Compound; Symmetry; Case; experiment; Method; Remark; Atomic volume [Å³ per atom]
cadmium oxide; P6₃mc; pressure: 16 GPa; CdO (Fm-3m) at ambient pressure: volume 12.94 Å³/atom (diffraction); r²SCAN; -; 14
NiIrCu₆; P4/mmm; -1% (001) biaxial strain; -; PET-OMat-S (machine-learned potential); -; 12
Pt₂CuAl; P2/m; +2% [001] uniaxial strain; -; PBEsol; -; 14
FeCo₈; I4/mmm; -; -; SOGGA; -; 10
ZnMnF6; P312; -; -; WC; -; 11
KAlHf2O6; Amm2; -; -; r²SCAN; -; 14
chalcopyrite silver indium selenide; I4̄2d; +0.8% [001] uniaxial strain; unstrained AgInSe2 (I-42d): volume 27.00 Å³/atom (diffraction); SevenNet-l3i5 (machine-learned potential); -; 29
Li2MoS4; I-42m; -; -; vdW-DF2; -; 26
HgZnSSe; P63mc; -; -; PET-OMat-S (machine-learned potential); -; 25
In₄Ga₂Te₃Se₃; P3m1; -; -; MACE-MPA-0+D3(BJ) (machine-learned potential); -; 31
HfTi₅C₄; P3m1; -; -; MACE-MPA-0 (machine-learned potential); -; 13
CuScOTe; P4/nmm; -; -; MACE-MPA-0 (machine-learned potential); -; 17
CsNaPdSi₂; P6̄m2; -; -; LDA; -; 34
Co₄Ru₃Al; Cm; -; -; PBEsol; -; 12
MnTe₅F; P1̄; -; -; rev-vdW-DF2; -; 27
manganese hexafluorotitanate; P1̄; -3% (010) biaxial strain; -; PBEsol; doubtful; 13